Calculated properties

1. HfTiGeSi3 [C2]: r²SCAN+D3(BJ)-ATM volume 15.3 A^3/atom
2. Hf1 O8 Si3 [No. 5]: MACE-MPA-0 (machine-learned potential) volume 17.7 A^3/atom
3. As1 I3 [No. 148]: PBE+D3(BJ) (remark: doubtful) volume 36.3 A^3/atom; vs lab value: volume 40.19 Å³/atom (diffraction)
4. ordered Sn0.75Si0.25S2 [No. 5]: PBE volume 28.6 A^3/atom
5. Hg2 K1 O4 Rb3 [No. 38]: PBE volume 25.1 A^3/atom
6. Hf1 O8 Ti1 Zr2 [No. 1]: r2SCAN volume 11.4 A^3/atom
7. Pd [Fd-3m]: EAM (force field) volume 15.5 A^3/atom; vs lab value: Pd (Fm-3m): volume 14.71 Å³/atom (diffraction)
8. Zr3CN2 [P-3m1]: PBEsol volume 12.1 A^3/atom
9. Mo1 N1 W1 [No. 109]: MACE-MPA-0 (machine-learned potential) volume 12.2 A^3/atom
10. Bi1 Sb1 Se1 Te2 [No. 160]: PBE+D3(BJ) volume 30.7 A^3/atom
11. Au2 Ca1 Si2 [No. 69]: PBEsol volume 18.5 A^3/atom; vs lab value: Au2 Ca1 Si2 (I4/mmm): volume 18.70 Å³/atom (diffraction)
12. ordered Ta0.5Nb0.5N [No. 7]: rSCAN volume 10.9 A^3/atom